Calculated properties

Formula, Symmetry, Case, Method, Remark, Calculated energy band gap [eV], measured
quartz (silica), #154, (0001) plane strained biaxially by -0.8%, GGA-PBEsol, -, 5.88, "unstrained SiO2 (hexagonal, P3121): band gap 8.9 eV (direct)"
InAlP2, #115, (001) plane strained biaxially by -1.5%, PBEsol0, -, 2.75, "Al0.5In0.5P (alloy, F-43m): smallest direct gap 2.61 eV (film, 6e+17 carriers per cm³, p-type cladding layer in laser structure, photoreflectance)"
AlInGa6As8, I-42m, "+1% uniaxial strain along [100], other dimensions held", HSE06@PBE, -, 1.35, -
HfZrCN, #160, (0001) plane strained biaxially by -3%, GGA-PBE, -, 0.00, -
SnMgO2, #6, at p = 16 GPa, PBE+D3(BJ), -, 0.56, -
PbZn5S3Se3, #8, using the PbCd5S3Se3 cell parameters, r²SCAN, -, 1.85, -
Y2Sc2InN5, #160, (11-20) plane strained biaxially by -3%, AM05, -, 0.41, -
PZT 50/50, #38, -, PBE0, -, 4.04, -
WSeTe, #187, "P-6m2 chemical order, 7% hetero-pairs", LDA, -, 0.15, -
CuAlCr4S8, #216, (001) plane strained biaxially by +1.5%, LDA, -, 0.00, -
Ge3P4, P31c, -, HSE03, -, 0.48, -
AuCuSn2, P-31m, +2.4% uniaxial strain along [1-100], GGA-PBEsol, -, 0.00, -
2H-gallium phosphide, -, uniaxially strained by -1.2% along [11-20], PBE0@PBE, -, 2.72, "GaP (P63mc): band gap 2.19 eV (nanostructure, film, 10 K, photoluminescence excitation)"
Ba2ScNbO6, P4/mmm, +2% uniaxial strain along [110], HSE06, -, 1.66, -
VTa, P-3m1, -, LDA, -, 0.00, -
epsilon-dititanium nitride, -, uniaxially strained by -1.5% along [100], r2SCAN+rVV10, -, 0.00, -
monoclinic InGaO3, #12, (010) plane strained biaxially by +3%, HSE06@PBE, -, 3.05, "unstrained InGaO3 (β-Ga2O3 type, C2/m): band gap 3.3 eV (approximate)"
Cu2GaAlO4, #164, (0001) plane strained biaxially by +3%, WC, -, 1.03, "unstrained CuAl0.5Ga0.5O2 (alloy, R-3m): band gap 2.84 eV (optical absorption)"
W4Se5Te3, #6, -, r2SCAN+D3(BJ)-ATM, -, 1.04, -
Ag6ZnSn, Pmm2, at 10 GPa, PBE+D3, -, 0.00, -
In4Al2P3As3, #25, (001) plane strained biaxially by -1%, HSE06@PBE, -, 1.40, -
CuZn3, #194, -, GGA-PBEsol, -, 0.00, -
HfWN2, #187, (0001) plane strained biaxially by +1.2%, r²SCAN, -, 0.00, -
Y3Sc5N8, #35, -, TPSS, doubtful: so small a gap may close between the k-points, 0.02, -
Cs2PtC2, P-3m1, -, HSE06, -, 1.92, -
AlBN2, #187, -, PBE0, -, 4.38, -
CoNiO4, -, "2D slab, uniaxially strained by -1% along a shortest lattice vector", GGA-PBEsol, -, 0.00, -
YSc3AlN5, #8, (010) plane strained biaxially by -0.5%, GGA-PBE, -, 0.31, -
AgAu3O2, #166, (0001) plane strained biaxially by -1.5%, HSE06@PBE, -, 1.63, -
Cu2NiSe3, #187, at p = 6 GPa, HSE06, -, 0.00, -
MgBi2TiO6, #148, -, GGA-PBEsol, -, 2.47, -
YGaAl2N4, P3m1, on the lattice of InGaAl2N4, WC, -, 1.93, -